Computed values

Task: estimate the PBE+D3(BJ) result for 2H-tungsten diselenide (under biaxial strain of +0.5% in the (0001) plane).
Answer: a-axis lattice constant 3.297 Å, lattice parameter c 12.77 Å, crystal density 9.445 g/cm3, avg. NN distance rNN 2.539 Å, shortest Se–neighbor distance in the first coordination shell 2.539 Å and distance from selenium to the furthest atom in its first coordination sphere 2.539 Å
Experimentally, unstrained WSe2 (P63/mmc) has a = 3.286 Å (synchrotron powder XRD). Experimentally, unstrained WSe2 (hexagonal, P63/mmc) has a density of 9.2 g/cm³ (298 K).

Q: What does EAM (force field) give for Pt3Pd2Ni2 in R3m?
A: The arithmetic mean of the Voigt and Reuss shear moduli is 58.89 GPa, the Hill-averaged Young's modulus is 161.7 GPa, the elastic tensor component C11 is 307.0 GPa, the elastic tensor component C12 is 174.3 GPa, the elastic tensor component C13 is 159.5 GPa and the elastic tensor component C33 is 303.4 GPa.

Task: estimate the DFT (LDA) result for gold (Au) in Im-3m.
Answer: a-axis lattice constant 3.234 Å

Q: What does DFT-PBE give for fluorite-type CoSi2 in Fm-3m (+3% shear strain between [001] and [110])?
A: The avg. NN distance rNN is 2.307 Å, the shortest Co–neighbor distance in the first coordination shell is 2.307 Å and the distance from cobalt to the furthest atom in its first coordination sphere is 2.333 Å.

Q: What does DFT-r2SCAN give for Cd5ZnS6 in Cm?
A: The average nearest-neighbor distance at the 4-coordinate Zn site is 2.357 Å.

Q: What does HSE06@PBE give for SnGeO2 in Cmc21 (external pressure of 1.5 GPa)?
A: The computed smallest valence-to-conduction band gap at the same k-point is 2.813 eV.

Q: What does PBE0@PBE give for HfSn2GeO8 in Pmmm (+1.6% biaxial strain parallel to (100), zero out-of-plane strain)?
A: The computed VBM–CBM gap is 3.5 eV.

Task: estimate the DFT-PBE result for Sc3Ni13B2 in P6/mmm.
Answer: a-axis lattice constant 4.808 Å and lattice parameter c 10.85 Å

Task: estimate the DFT (LDA) result for GeSi2N4 in Pm ([010] axis strained uniaxially by +1%).
Answer: a-axis lattice constant 7.714 Å, unit cell dimension b 2.986 Å, lattice parameter c 7.724 Å, crystal density 3.973 g/cm3, avg. NN distance rNN 1.750 Å and shortest Si–neighbor distance in the first coordination shell 1.716 Å

Task: estimate the DFT-r2SCAN result for InAl3N4 in Cm ([010] axis strained uniaxially by +3%).
Answer: computed VBM–CBM gap 2.8 eV

Q: What does DFT (LDA) give for B1 hafnium nitride?
A: The DOS near EF (about ±0.2 eV) is 0.286 states/eV per atom, the Fermi velocity averaged over the Fermi surface is 11.52 10⁵ m/s, the arithmetic mean of the Voigt and Reuss shear moduli is 179.6 GPa, the Hill-averaged Young's modulus is 450.8 GPa, the elastic tensor component C11 is 687.7 GPa and the elastic tensor component C12 is 116.3 GPa.
In the lab, it shows a shear modulus of 174 GPa (rock salt), a Young's modulus of 411 GPa (rock salt), a C11 of 679 GPa (295 K, neutron scattering) and a C12 of 119 GPa (rock salt).

Task: estimate the HSEsol result for Sc2In2AlN5 in Cm.
Answer: computed VBM–CBM gap 3.0 eV